First-principles data

We ran PBE on the (001) surface of alpha-cristobalite GeO2 (space group P41212) (9.1 Å film) and found that its electron affinity (EA) is 6.01 eV. When a (010) film of YScInN3 (about 7 Å thick (on the ordered crystal's own axes)) is calculated with PBE, the electron affinity (EA) is 2.69 eV. We ran LDA on the (10-10) face of wurtzite BP (11.1 Å film) and found that its electron affinity (EA) is 4.72 eV. When the (0001) face of hexagonal Na3Sb (space group No. 194) (14.3 Å film) is calculated with HSE06@PBE, the electron affinity (EA) is 2.07 eV. Experimentally, Na3Sb (P63/mmc) has an electron affinity of 2.1 eV. When the (110) face of ordered InBr0.5I0.5 (space group No. 38) (9.8 Å film) is calculated with HSE06, the electron affinity (EA) is 3.23 eV. We ran PBEsol on the (11-20) face of ordered In0.5Ga0.5N (space group No. 156) (8.4 Å film) and found that its electron affinity (EA) is 4.70 eV. When the (11-20) surface of Si2GeSn (space group R3m) (6.1 Å film, hydrogen-capped) is calculated with PBEsol, the electron affinity (EA) is 3.39 eV. When the (001) face of rocksalt RbCl (19.6 Å film) is calculated with PBE+D3, the electron affinity (EA) is 1.17 eV. In the lab, RbCl (Fm-3m) shows an electron affinity of 0.5 eV (film, photoelectric yield with synchrotron radiation). We ran PBE+D3 on the (010) face of ordered Ga0.5Al0.5N (space group No. 8) (6.3 Å film) and found that its electron affinity (EA) is 3.50 eV. We ran rev-vdW-DF2 on a sheet of beta-PbO (space group No. 57) (1 layer) and found that its electron affinity (EA) is 2.15 eV. When the (001) surface of rock-salt YN (space group Fm-3m) (7.3 Å film) is calculated with PBEsol, the electron affinity (EA) is 3.00 eV. We ran r2SCAN on the (010) face of ordered In0.75Ga0.25N (space group No. 8) (3.5 Å film) and found that its electron affinity (EA) is 4.14 eV. We ran HSE06@PBE on the (100) face of o-HfO2 (space group No. 29) (10.4 Å film) (remark: doubtful: a label or description may not fit the structure that was computed) and found that its electron affinity (EA) is 2.43 eV. In experiments on HfO2 (phase not stated), the electron affinity is 2.5 eV. When a sheet of 3R-MoSSe (1 layer) is calculated with LDA (remark: doubtful), the electron affinity (EA) is 3.78 eV. When the (11-20) surface of LiMnS2 (space group R-3m) (7.0 Å film) is calculated with PBE (remark: not the ground state), the electron affinity (EA) is 4.66 eV. When the (11-20) face of wurtzite HgSe (4.3 Å film) is calculated with PBEsol, the electron affinity (EA) is 4.04 eV.